Relaxed structures from a DFT study of interstitial Ag in Sb2Te3 (R-3m)

They can include metastable forms and reference structures, such as a clean host or a free molecule. Learned potentials proposed many of the starting structures, and made any amorphous part.

A periodic cell (AgSb20Te30, charge +1), relaxed in r2SCAN+rVV10:
51
Lattice="10.7161 -3.7122 0 -4.2864 2.4748 -10.3073 0 14.8487 0" pbc="T T T"
Te 2.154 13.653 -10.304
Sb 6.456 8.658 -8.482
Sb 4.281 4.921 -8.362
Sb 2.124 8.708 -8.359
Sb 0.034 12.421 -8.378
Sb 4.283 12.398 -8.363
Sb -2.097 16.131 -8.374
Sb 6.427 1.225 -8.33
Sb 2.153 1.273 -8.298
Sb 0.002 4.983 -8.329
Sb -2.175 8.596 -8.341
Te 4.267 7.428 -6.681
Te -2.143 11.15 -6.697
Te 2.127 11.175 -6.653
Te 6.432 11.177 -6.705
Te 4.274 0.025 -6.628
Te -2.156 3.746 -6.628
Te 6.397 3.726 -6.63
Te 2.125 3.761 -6.62
Te -0.029 7.469 -6.634
Te -0.009 14.884 -6.643
Ag 6.429 8.68 -5.157
Te 6.458 -1.207 -3.676
Te 0.019 2.457 -3.705
Te 4.303 2.485 -3.69
Te 8.591 2.476 -3.71
Te 2.154 6.18 -3.687
Te 0.022 9.906 -3.682
Te 2.181 13.615 -3.683
Te 6.431 6.168 -3.64
Te 4.292 9.922 -3.616
Te 8.588 9.939 -3.645
Sb 8.575 -2.404 -1.955
Sb 2.145 1.249 -1.992
Sb 6.435 1.299 -1.987
Sb -0.01 4.945 -2.034
Sb 8.581 4.956 -1.981
Sb 2.104 8.651 -1.961
Sb 0.018 12.376 -1.974
Sb 4.316 12.48 -1.973
Sb 4.243 4.944 -1.949
Sb 6.405 8.689 -1.86
Te 0.011 0.016 -0.007
Te 4.301 0.046 -0.006
Te 8.573 0.02 -0.007
Te 2.133 3.711 -0.013
Te 6.427 3.741 -0.013
Te -0.008 7.41 -0.028
Te 4.277 7.447 0
Te 8.574 7.441 -0.017
Te 2.147 11.152 -0.019

A periodic cell (AgSb38Te57, charge +1), relaxed in r2SCAN+rVV10:
96
Lattice="-4.2864 9.8991 -10.3073 -15.0026 3.7122 0 -4.2864 12.3739 10.3073" pbc="T T T"
Te -4.285 9.899 -10.296
Sb -17.149 12.368 -8.33
Sb -12.868 12.366 -8.323
Sb -8.573 12.387 -8.293
Te -4.282 7.418 -6.614
Te -15.002 11.134 -6.622
Te -10.722 11.142 -6.61
Te -6.424 11.144 -6.615
Te -17.143 14.846 -6.64
Te -12.866 14.849 -6.636
Te -8.584 14.854 -6.63
Te -10.725 6.173 -3.701
Te -6.428 6.179 -3.703
Te -17.148 9.901 -3.692
Te -12.866 9.904 -3.701
Te -8.573 9.897 -3.713
Te -4.281 9.901 -3.708
Te -15.007 13.62 -3.69
Te -10.71 13.623 -3.688
Te -6.425 13.62 -3.704
Te -17.141 17.33 -3.696
Te -8.566 17.322 -3.67
Te -12.853 17.29 -3.622
Sb -12.865 4.943 -1.982
Sb -8.575 4.929 -2.023
Sb -4.282 4.957 -1.991
Sb -15 8.668 -1.985
Sb -10.726 8.659 -2.021
Sb -6.425 8.659 -2.017
Sb -17.159 12.373 -1.992
Sb -12.873 12.395 -2.018
Sb -8.567 12.376 -2.016
Sb -19.275 16.098 -2.023
Sb -15.035 16.087 -1.961
Sb -6.423 16.089 -1.982
Sb -10.671 16.079 -1.94
Sb -17.166 19.789 -1.95
Sb -8.536 19.78 -1.944
Sb -12.852 19.802 -1.811
Te -10.715 3.694 -0.008
Te -6.431 3.709 -0.005
Te -2.147 3.726 -0.001
Te -12.863 7.425 -0.02
Te -8.574 7.416 -0.028
Te -4.293 7.431 -0.016
Te -15.016 11.148 -0.01
Te -10.724 11.139 -0.026
Te -6.423 11.137 -0.022
Te -8.558 14.839 -0.005
Te -17.151 14.853 -0.003
Te -12.872 14.853 -0.002
Te -19.281 18.554 0.001
Te -15.012 18.557 0.014
Te -10.711 18.556 0.02
Te -21.419 22.262 0.005
Te -17.145 22.265 0.01
Te -12.859 22.278 0.018
Sb -8.582 9.891 1.8
Sb -10.716 6.14 1.936
Sb -6.446 6.151 1.942
Sb -12.896 9.914 1.936
Sb -4.267 9.906 1.945
Sb -10.759 13.615 1.937
Sb -15.001 6.191 1.972
Sb -17.154 9.915 1.975
Sb -15.004 13.609 1.979
Sb -6.398 13.604 1.958
Sb -17.157 17.31 2.017
Sb -12.865 17.319 2.008
Sb -8.559 17.299 2.011
Sb -19.277 21.034 1.985
Sb -15.01 21.038 2.01
Sb -10.706 21.036 2.012
Te -10.749 8.643 3.609
Te -6.406 8.636 3.618
Te -8.579 12.4 3.617
Te -15.009 8.676 3.667
Te -17.153 12.378 3.679
Te -12.863 12.372 3.667
Te -19.292 16.076 3.689
Te -15.007 16.077 3.699
Te -10.722 16.072 3.681
Te -6.426 16.072 3.684
Te -17.151 19.797 3.701
Te -12.86 19.799 3.702
Ag -8.576 9.893 5.152
Te -14.996 11.131 6.62
Te -17.141 14.832 6.629
Te -12.847 14.839 6.621
Te -8.57 14.846 6.63
Te -19.293 18.562 6.631
Te -10.741 11.157 6.68
Te -6.4 11.151 6.69
Sb -14.996 13.595 8.322
Sb -10.7 13.641 8.359
Sb -6.432 13.656 8.363

A periodic cell (AgSb20Te30, charge +1), relaxed in r2SCAN+rVV10 with forces of up to 0.15 eV/Å left:
51
Lattice="10.7161 -3.7122 0 -4.2864 2.4748 -10.3073 0 14.8487 0" pbc="T T T"
Te -4.264 2.481 -10.297
Te 4.345 2.579 -10.304
Te 2.14 6.195 -10.304
Te -0.034 9.875 -10.276
Te 4.283 9.868 -10.297
Te -2.107 13.596 -10.287
Te 2.081 13.616 -10.296
Sb 2.25 1.323 -8.481
Sb -2.162 8.489 -8.48
Sb 4.212 12.427 -8.469
Sb 6.437 1.226 -8.314
Sb 0.031 4.932 -8.334
Sb 4.302 4.999 -8.301
Sb 6.413 8.641 -8.341
Sb 2.122 8.654 -8.321
Sb 0.021 12.356 -8.281
Sb -2.133 16.137 -8.347
Te 4.256 0.026 -6.683
Te -0.041 7.412 -6.658
Te -2.209 10.907 -6.671
Te -2.155 3.737 -6.624
Te 2.156 3.737 -6.644
Te 6.414 3.724 -6.635
Te 4.261 7.467 -6.606
Te 2.144 11.155 -6.632
Te 6.289 11.245 -6.648
Te 0.147 14.996 -6.641
Ag -2.109 13.57 -6.067
Te 6.45 -1.228 -3.676
Te 4.309 2.448 -3.718
Te 0.021 2.463 -3.701
Te 8.595 2.455 -3.695
Te 2.187 6.185 -3.703
Te 6.435 6.184 -3.654
Te 0.019 9.887 -3.659
Te 4.305 9.875 -3.674
Te 2.138 13.549 -3.704
Te 8.562 9.91 -3.354
Sb 2.149 1.202 -2.05
Sb 6.427 1.268 -1.995
Sb 4.285 4.929 -1.985
Sb 8.568 4.943 -1.986
Sb 0.047 4.975 -2.038
Sb 2.131 8.673 -1.974
Sb 4.26 12.394 -2.007
Sb 8.563 -2.335 -1.911
Sb 6.326 8.622 -1.893
Sb 0.061 12.314 -1.855
Te 2.146 3.636 -0.054
Te 4.278 -0.002 -0.018
Te 0.001 7.43 -0.012

A periodic cell (AgSb20Te30, charge +1), relaxed in r2SCAN+rVV10:
51
Lattice="10.7161 -3.7122 0 -4.2864 2.4748 -10.3073 0 14.8487 0" pbc="T T T"
Te -0.001 2.465 -10.269
Te 4.334 2.474 -10.264
Te -2.159 6.177 -10.25
Te 2.16 6.204 -10.269
Te 0.066 10.024 -10.3
Te -2.151 13.643 -10.295
Te 6.382 13.601 -10.258
Sb -1.981 8.743 -8.492
Sb 4.267 12.179 -8.484
Sb 4.329 5.034 -8.355
Sb 2.143 1.187 -8.345
Sb 0.035 4.958 -8.337
Sb 2.15 8.648 -8.295
Sb 6.474 8.657 -8.341
Sb 0.006 12.435 -8.278
Sb -2.167 16.101 -8.299
Sb 6.473 1.293 -8.243
Te 4.105 -0.273 -6.656
Te 6.379 11.134 -6.659
Te -2.143 3.747 -6.591
Te 2.17 3.712 -6.634
Te 6.567 4.062 -6.588
Te -0.014 7.469 -6.631
Te 4.275 7.479 -6.619
Te -2.132 11.178 -6.638
Te 2.122 11.156 -6.63
Te -0.034 14.904 -6.601
Ag 4.743 2.234 -5.961
Te 8.589 2.389 -3.693
Te 2.185 6.192 -3.659
Te 6.473 6.188 -3.72
Te 0.032 9.876 -3.717
Te 4.311 9.911 -3.697
Te 8.622 9.923 -3.694
Te 6.441 -1.213 -3.625
Te 0.03 2.458 -3.629
Te 2.138 13.632 -3.619
Te 4.241 2.493 -3.327
Sb 8.604 4.894 -2.071
Sb 6.497 8.696 -2.057
Sb 0.017 4.952 -1.952
Sb 2.16 8.701 -2.002
Sb 0.004 12.37 -1.957
Sb 4.291 12.386 -1.959
Sb 8.553 -2.443 -1.947
Sb 4.306 5.106 -1.905
Sb 2.031 1.186 -1.832
Sb 6.482 1.214 -1.83
Te 8.564 7.353 -0.053
Te 0.018 7.446 -0.014
Te 6.426 11.128 -0.02

A periodic cell (AgSb20Te30, charge +1), relaxed in HSE06:
51
Lattice="10.7161 -3.7122 0 -4.2864 2.4748 -10.3073 0 14.8487 0" pbc="T T T"
Te 2.151 13.65 -10.303
Sb 6.461 8.663 -8.489
Sb 4.285 4.921 -8.37
Sb 2.118 8.705 -8.364
Sb 0.042 12.417 -8.378
Sb 4.281 12.398 -8.366
Sb -2.093 16.128 -8.383
Sb 6.427 1.217 -8.338
Sb 2.155 1.269 -8.306
Sb 0.005 4.978 -8.336
Sb -2.172 8.594 -8.346
Te 4.276 0.024 -6.661
Te -2.153 3.74 -6.669
Te 6.404 3.722 -6.67
Te 2.132 3.751 -6.659
Te 4.253 7.423 -6.719
Te -0.03 7.459 -6.669
Te -2.14 11.148 -6.748
Te 2.129 11.168 -6.684
Te 6.434 11.193 -6.736
Te -0.002 14.881 -6.676
Ag 6.43 8.68 -5.16
Te 6.458 -1.207 -3.653
Te 0.011 2.47 -3.667
Te 4.302 2.484 -3.657
Te 8.587 2.481 -3.672
Te 2.148 6.191 -3.656
Te 0.02 9.908 -3.651
Te 2.176 13.622 -3.655
Te 6.426 6.16 -3.597
Te 4.28 9.929 -3.585
Te 8.606 9.942 -3.607
Sb 2.14 1.253 -1.983
Sb 6.433 1.297 -1.98
Sb -0.007 4.952 -2.024
Sb 8.584 4.958 -1.971
Sb 2.099 8.654 -1.954
Sb 0.025 12.374 -1.964
Sb 4.318 12.486 -1.974
Sb 8.571 -2.404 -1.947
Sb 4.233 4.943 -1.94
Sb 6.397 8.695 -1.847
Te 0.01 0.016 -0.006
Te 4.3 0.041 -0.008
Te 8.576 0.019 -0.007
Te 2.133 3.712 -0.005
Te 6.426 3.738 -0.013
Te -0.007 7.419 -0.023
Te 4.279 7.45 -0.004
Te 8.576 7.439 -0.012
Te 2.151 11.149 -0.015

A periodic cell (AgSb20Te30, net moment 1 μB), relaxed in HSE06:
51
Lattice="10.7161 -3.7122 0 -4.2864 2.4748 -10.3073 0 14.8487 0" pbc="T T T"
Te 2.15 13.655 -10.305
Sb 6.46 8.668 -8.483
Sb 4.284 4.917 -8.384
Sb -2.168 8.599 -8.356
Sb 2.119 8.704 -8.367
Sb 0.044 12.418 -8.385
Sb 4.279 12.4 -8.376
Sb -2.095 16.128 -8.384
Sb 6.428 1.22 -8.346
Sb 2.157 1.268 -8.31
Sb 0.009 4.976 -8.346
Te 4.27 0.024 -6.672
Te -2.155 3.744 -6.677
Te 6.399 3.717 -6.685
Te 2.129 3.752 -6.671
Te 4.255 7.423 -6.731
Te -0.031 7.459 -6.684
Te -2.138 11.148 -6.748
Te 2.123 11.171 -6.693
Te 6.427 11.193 -6.745
Te -0.004 14.878 -6.686
Ag 6.43 8.681 -5.161
Te 0.016 2.471 -3.654
Te 8.595 2.484 -3.658
Te 6.462 -1.205 -3.638
Te 4.303 2.479 -3.649
Te 2.149 6.193 -3.642
Te 6.434 6.164 -3.587
Te 0.022 9.902 -3.638
Te 4.282 9.928 -3.58
Te 8.604 9.941 -3.596
Te 2.177 13.62 -3.64
Sb 2.135 1.253 -1.976
Sb 6.434 1.294 -1.976
Sb -0.01 4.955 -2.016
Sb 8.583 4.959 -1.958
Sb 0.026 12.373 -1.962
Sb 4.312 12.476 -1.967
Sb 8.577 -2.403 -1.938
Sb 4.239 4.943 -1.943
Sb 2.099 8.654 -1.945
Sb 6.398 8.693 -1.85
Te 0.01 0.012 -0.007
Te 4.297 0.042 -0.009
Te 8.575 0.019 -0.009
Te 2.135 3.71 -0.008
Te 6.422 3.739 -0.012
Te -0.006 7.418 -0.023
Te 4.277 7.443 -0.004
Te 8.573 7.442 -0.012
Te 2.151 11.155 -0.015

A periodic cell (AgSb20Te30, charge +1), relaxed in DD-RSH-CAM:
51
Lattice="10.7161 -3.7122 0 -4.2864 2.4748 -10.3073 0 14.8487 0" pbc="T T T"
Sb 6.459 8.664 -8.483
Sb 4.283 4.915 -8.367
Sb 2.111 8.707 -8.363
Sb 0.047 12.421 -8.376
Sb 4.275 12.404 -8.364
Sb -2.089 16.133 -8.381
Sb 6.426 1.22 -8.33
Sb 2.154 1.27 -8.299
Sb 0.005 4.98 -8.328
Sb -2.171 8.59 -8.345
Te 4.238 7.415 -6.707
Te -2.126 11.139 -6.736
Te 2.128 11.168 -6.652
Te 6.433 11.21 -6.723
Te 4.275 0.026 -6.628
Te -2.153 3.742 -6.636
Te 6.402 3.724 -6.638
Te 2.13 3.754 -6.625
Te -0.032 7.461 -6.637
Te -0.006 14.882 -6.644
Ag 6.43 8.68 -5.16
Te 6.46 -1.208 -3.684
Te 0.013 2.466 -3.7
Te 4.303 2.482 -3.689
Te 8.588 2.478 -3.705
Te 2.152 6.189 -3.689
Te 0.021 9.908 -3.683
Te 2.178 13.62 -3.687
Te 6.427 6.142 -3.612
Te 4.266 9.938 -3.596
Te 8.621 9.951 -3.619
Sb 2.14 1.251 -1.991
Sb 6.434 1.295 -1.988
Sb -0.007 4.951 -2.032
Sb 8.591 4.952 -1.973
Sb 2.093 8.651 -1.956
Sb 0.032 12.372 -1.965
Sb 4.316 12.49 -1.974
Sb 8.573 -2.399 -1.95
Sb 4.229 4.938 -1.943
Sb 6.399 8.694 -1.852
Te 0.009 0.016 -0.005
Te 4.304 0.047 -0.007
Te 8.576 0.019 -0.007
Te 2.129 3.706 -0.007
Te 6.426 3.738 -0.014
Te -0.008 7.413 -0.02
Te 4.273 7.449 -0.005
Te 8.576 7.44 -0.012
Te 2.157 11.149 -0.014
Te 6.438 11.181 0.001

A periodic cell (AgSb20Te30, net moment 1 μB), relaxed in DD-RSH-CAM:
51
Lattice="10.7161 -3.7122 0 -4.2864 2.4748 -10.3073 0 14.8487 0" pbc="T T T"
Sb 6.458 8.669 -8.478
Sb 4.281 4.912 -8.38
Sb -2.168 8.595 -8.355
Sb 2.111 8.706 -8.365
Sb 0.048 12.421 -8.383
Sb 4.272 12.406 -8.374
Sb -2.091 16.133 -8.38
Sb 6.427 1.222 -8.338
Sb 2.155 1.269 -8.302
Sb 0.008 4.977 -8.338
Te 6.397 3.718 -6.653
Te 4.24 7.415 -6.719
Te -0.033 7.459 -6.652
Te -2.125 11.139 -6.737
Te 2.122 11.171 -6.661
Te 6.426 11.21 -6.732
Te -0.008 14.876 -6.654
Te 4.269 0.024 -6.639
Te -2.156 3.745 -6.643
Te 2.127 3.755 -6.636
Ag 6.43 8.681 -5.161
Te 6.464 -1.206 -3.669
Te 0.018 2.469 -3.689
Te 4.303 2.478 -3.682
Te 8.595 2.484 -3.69
Te 2.153 6.195 -3.675
Te 0.023 9.902 -3.67
Te 2.179 13.621 -3.671
Te 6.435 6.148 -3.6
Te 4.268 9.937 -3.591
Te 8.619 9.95 -3.608
Sb 2.136 1.252 -1.984
Sb 6.435 1.292 -1.984
Sb -0.008 4.953 -2.024
Sb 8.59 4.953 -1.96
Sb 0.034 12.37 -1.964
Sb 4.311 12.48 -1.968
Sb 8.579 -2.398 -1.941
Sb 4.235 4.938 -1.946
Sb 2.094 8.651 -1.948
Sb 6.4 8.692 -1.854
Te 0.01 0.012 -0.007
Te 4.301 0.047 -0.008
Te 8.575 0.019 -0.008
Te 2.132 3.705 -0.008
Te 6.423 3.739 -0.013
Te -0.007 7.411 -0.021
Te 4.272 7.443 -0.006
Te 8.573 7.442 -0.013
Te 2.157 11.155 -0.013
Te 6.437 11.187 0
